At the DFT (r2SCAN) level, monoclinic WCrCa$_{2}$O$_{6}$ [No. 12] shows a largest site-resolved magnetic moment of 2.18 μ_B, a magnetization of 0.21 T, an absolute spin polarisation at the Fermi level of 100 % and an energy change from FM to the most stable non-FM ordering of 67 meV per magnetic atom.

According to DFT (r2SCAN), tetragonal Tc$_{2}$MnN$_{3}$ [No. 123] has a B$_{0}$ of 288 GPa.

According to DFT (r2SCAN), tetragonal Fe$_{2}$Sr$_{3}$O$_{7}$ [No. 139] (remark: the magnetic order is undecided) has a largest site-resolved magnetic moment of 3.17 μ_B, a magnetization of 0.00 T, an absolute spin polarisation at the Fermi level of 0.0 % and an energy change from FM to the most stable non-FM ordering of -1 meV per magnetic atom. As measured, it has an ordered moment of 3.58 μB (for Fe, give or take 0.11, the in-plane moment of an elliptical helix, smaller along c, at 10 K, by neutron diffraction, on a single crystal).

At the DFT (r2SCAN) level, triclinic Na$_{2}$FeS$_{2}$O$_{8}$ [No. 2] shows a largest site-resolved magnetic moment of 3.44 μ_B, a magnetization of 0.00 T and an energy change from FM to the most stable non-FM ordering of -5 meV per magnetic atom.